MnCoGa in I4mm | PET-OMat-S (machine-learned potential) | wavenumber of the lowest-lying optical phonon at the Brillouin zone centre (negative if imaginary): 193.6 cm⁻¹
KTlPb2Br6 (potassium thallium lead bromide) in R3 | SOGGA (remark: doubtful) | static relative permittivity: 17.0
Bi2AgAsS2 in I-4m2, under 1 GPa | r2SCAN | wavenumber of the lowest-lying optical phonon at the Brillouin zone centre (negative if imaginary): 16.62 cm⁻¹
HfPdAgAl intermetallic in F-43m | r²SCAN+rVV10 | volume per atom: 16.7 Å³ per atom
infinite-layer NiLaO2, under biaxial strain of -1% in the (100) plane | HSE06 (remark: doubtful; without LO-TO splitting) | ω_max(Γ): 585 cm⁻¹
Zr2WS3Se3 in P3m1 | LAK (remark: doubtful: it includes the strain energy of another functional's geometry) | heat of formation: -1.15 eV atom⁻¹
Ti4Ru intermetallic in I4/m, lattice parameters set to Zr4Ru values | LDA | computed E_gap: 0.00 eV
ZrSn2S4Se2 in P3m1, -3% uniaxial strain along [11-20] | r²SCAN+D3(BJ) | ⟨ε⊥⟩: 0.699 %
chromium diarsenide in C2/m, +1.5% uniaxial deformation along [001] | PET-OMat-S (machine-learned potential) (remark: without LO-TO splitting) | ω_max(Γ): 332 cm⁻¹
HfTaGaC (hafnium tantalum gallium carbide) in P-3m1, under biaxial strain of +0.5% in the (11-20) plane | PET-MAD-S 1.6 (machine-learned potential) (remark: without LO-TO splitting) | ω_max(Γ): 600 cm⁻¹
Ga5AlP6 in P3m1 | DD-r²SCANH | computed E_gap: 2.30 eV
Zr3WO8 (zirconium tungsten oxide) in P1 | r2SCAN | density of states within about 0.4 eV of the Fermi energy: 0.367 states/eV per atom
TiCu2Sn intermetallic in P4/mmm, lattice parameters set to TiCu2Ge values | OFR2 | density of states within about 0.2 eV of the Fermi energy: 0.633 states/eV per atom | average vF: 3.459 10⁵ m/s
PdRb2OSe in Imm2, strained +1.8% in shear between [010] and [001] | HSE06 | mean nearest-neighbor separation: 2.488 Å | shortest Pd nearest-neighbour distance: 2.169 Å | maximum first-shell Pd–neighbour separation r_max: 2.403 Å
TiHfSe3Te in P3m1 | PBEsol+DMFT | largest paramagnetic-state d-shell local moment at long times: 0.116 Bohr magnetons | max. d-shell μ_inst: 1.455 Bohr magnetons | QP mass enhancement: 1.122
LaAg4In intermetallic in F-43m | r²SCAN+D3(BJ) (remark: doubtful: it includes the strain energy of another functional's geometry) | heat of formation: -0.29 eV atom⁻¹
SnSi3 (tin silicide) in R3m | r2SCAN (remark: without LO-TO splitting) | ω_max(Γ): 473 cm⁻¹
BaSrCa2O8 (barium strontium calcium oxide) in C2/m | LDA | computed E_gap: 2.24 eV
NaAlSe2 in C2/c, +1.6% biaxial strain in the (001) plane | HSE06 | maximum first-shell Al–neighbour separation r_max: 2.400 Å
HfZrTiN3 (hafnium zirconium titanium nitride) in P63mc | PET-OMat-S (machine-learned potential) | volume per atom: 11.2 Å³ per atom
Y2ZnIn intermetallic in P4/mmm, +1.2% uniaxial deformation along [001] | MACE-MPA-0 (machine-learned potential) | E_strain: 0.421 meV/atom | σ (uniaxial, tension positive): 0.445 GPa
CaSeO4 in I41/a | LDA | heat of formation: -1.98 eV atom⁻¹; vs lab value: CaSeO4 (phase not stated): formation enthalpy = -265.25 kcal/mol (298 K)
Ni2CoSi3P6 in C2 | MACE-MPA-0 (machine-learned potential) | isotropic shear modulus μ (Hill approximation): 24.01 GPa | Hill-averaged Young's modulus: 65.14 GPa | max. Γ phonon freq. (computed cell): 354.5 cm⁻¹ | mixing enthalpy with respect to P-4m2 NiSiP2 and P-4m2 CoSiP2: -1.095 meV/atom | Poisson's ratio νH in the Hill approximation: 0.357 | longitudinal sound velocity vl (polycrystalline): 5.379 km s⁻¹
Pd8SiGe3 in I4mm | r²SCAN+SOC | volume per atom: 15.3 Å³ per atom
PdNi2Ge4 (palladium nickel germanide) in R-3m | vdW-DF-C09 | density of states within about 0.2 eV of the Fermi energy: 0.351 states/eV per atom
CeScSi (cerium scandium silicide) in I4/mmm, under biaxial strain of -3% in the (001) plane | SevenNet-0 (machine-learned potential) (remark: without LO-TO splitting) | ω_max(Γ): 241 cm⁻¹
SrCaPb2O6 (strontium calcium lead oxide) in Pmc21 | PBEsol (remark: doubtful) | static relative permittivity: 44.2
La2AsTe in P4/mmm | r2SCAN | heat of formation: -1.84 eV atom⁻¹
normal spinel zinc orthostannate in Fd-3m, lattice parameters set to Zn2PbO4 values | AM05 (remark: without LO-TO splitting) | ω_max(Γ): 612 cm⁻¹; vs lab value: unstrained Zn2SnO4 (inverse spinel, Fd-3m): highest zone-centre phonon = 667 cm⁻¹ (ceramic, 300 K, Raman spectroscopy)
LaYPd2Ga2 intermetallic in P-3m1 | PBEsol | stiffness matrix element C33: 80.66 GPa | stiffness matrix element C44: 14.80 GPa | Drude plasma energy ħω_p averaged over directions: 4.147 eV | ωp (basal plane): 4.208 eV | intraband plasma energy for polarisation parallel to the c axis: 4.021 eV | mean ρ0 × λ over crystal directions: 13.21 10⁻¹⁶ Ω m²
rhombohedral boron nitride, under 1.5 GPa | r²SCAN+rVV10 | a: 2.499 Å | lattice constant c: 9.388 Å | crystal density: 2.435 g/cc | mean nearest-neighbor separation: 1.443 Å | shortest N nearest-neighbour distance: 1.443 Å | maximum first-shell N–neighbour separation r_max: 1.443 Å; vs lab value: BN (r-BN, R3m) at ambient pressure: a = 2.504, c = 10.01 Å; BN (rhombohedral, R3m) at ambient pressure: density = 2.25 g/cm³
Hg3S2Se in Immm | MACE-MPA-0 (machine-learned potential) | volume per atom: 22.8 Å³ per atom